DFT results

With HSE06, we obtain for TiNbC in P4/nmm, no. 129 a calculated E<sub>g</sub> of 0.0 eV.

With LDA+SOC, we obtain for 1T-TiTe2 in P-3m1 (+4.5% shear strain between [1-100] and [11-20]) a calculated E<sub>g</sub> of 0.0 eV. When unstrained TiTe2 (P-3m1) is measured, the band gap is 0 eV (metallic, no gap).

Calculations on Ca2ThS4 in Cmmm (-4.5% uniaxial strain along [001], other dimensions held) with WC yield a calculated E<sub>g</sub> of 2.1 eV.

With TASK, we obtain for orthorhombic plumbous bromide a calculated E<sub>g</sub> of 4.6 eV. Measurements on it find an optical gap of 3.93 eV (8 K, two-photon excitation spectroscopy).

With BEEF-vdW, we obtain for YSc5AlN7 in R3m (-1% uniaxial strain along [1-100]) (remark: doubtful: the gap is so narrow that the bands may be crossed or inverted) a calculated E<sub>g</sub> of 0.1 eV.

With MS2, we obtain for WZ aluminium arsenide (at 2 GPa) a calculated E<sub>g</sub> of 2.1 eV. As measured, AlAs (cubic, F-43m) at ambient pressure has a band gap of 2.16 eV (indirect).

Calculations on NiY2SiO6 in R-3 with DD-r2SCANH yield a calculated E<sub>g</sub> of 6.4 eV.

With HSE06+D3(BJ), we obtain for NbMoS3Se in P3m1 a calculated E<sub>g</sub> of 0.0 eV.

With revTPSS, we obtain for PbSi<sub>5</sub> in C2/m, no. 12 a calculated E<sub>g</sub> of 0.0 eV.

With optB88-vdW, we obtain for RhAg<sub>2</sub>O<sub>2</sub>F in P-3m1, no. 164 (remark: doubtful: the gap is so narrow that the bands may be crossed or inverted) a calculated E<sub>g</sub> of 0.1 eV.

Calculations on Zn<sub>3</sub>CdSe<sub>2</sub>Te<sub>2</sub> in Cm, no. 8 (biaxially strained by +1.2% in the (001) plane) with revPBE0 yield a calculated E<sub>g</sub> of 2.2 eV.

Calculations on CdMgBa<sub>10</sub> in I4/mmm, no. 139 with v2-sregTM yield a calculated E<sub>g</sub> of 0.0 eV.

Calculations on CsNbCl6 in R-3 (at 4 GPa) with DD-PBE0+SOC yield a calculated E<sub>g</sub> of 4.0 eV.

Calculations on calcium metavanadate in C2/m, no. 12 (+1% uniaxial deformation along [001], cell otherwise fixed) with LAK yield a calculated E<sub>g</sub> of 3.3 eV.

Calculations on In7P2As3Sb2 in R3m (-0.75% uniaxial strain along [1-100]) with HSE06 yield a calculated E<sub>g</sub> of 0.0 eV.

With HSE06, we obtain for Li2BaTe2 in I4/mmm a calculated E<sub>g</sub> of 2.0 eV.

Calculations on YTiWIr2 in I-4m2 with MS-B86bl yield a calculated E<sub>g</sub> of 0.0 eV.

With HSE06, we obtain for orthorhombic LaInO3 in Pnma a calculated E<sub>g</sub> of 4.3 eV.

With DSH, we obtain for BiLiRb<sub>2</sub> in Cmcm, no. 63 (biaxially strained by +1% in the (001) plane) a calculated E<sub>g</sub> of 1.2 eV.

With GW (G₀W₀@HSE06), we obtain for Ba3Sc2O6 in I4/mmm a calculated E<sub>g</sub> of 3.6 eV.

Calculations on Mo2TaW2N5 in P3m1 with r2SCAN+SOC yield a calculated E<sub>g</sub> of 0.0 eV.

Calculations on Al<sub>2</sub>GaN<sub>3</sub> in Immm, no. 71 (biaxially strained by +0.75% in the (010) plane) with GLLB-SC yield a calculated E<sub>g</sub> of 4.7 eV. In experiments on Al2GaN3 (alloy, P63mc), the band gap is 4.87 eV (film, optical transmittance and reflectance).

With HSE06, we obtain for copper monoxide in F-43m, no. 216 a calculated E<sub>g</sub> of 0.0 eV.

Calculations on In<sub>8</sub>Ta<sub>3</sub>Hf in I4/mmm, no. 139 with r2SCAN yield a calculated E<sub>g</sub> of 0.0 eV.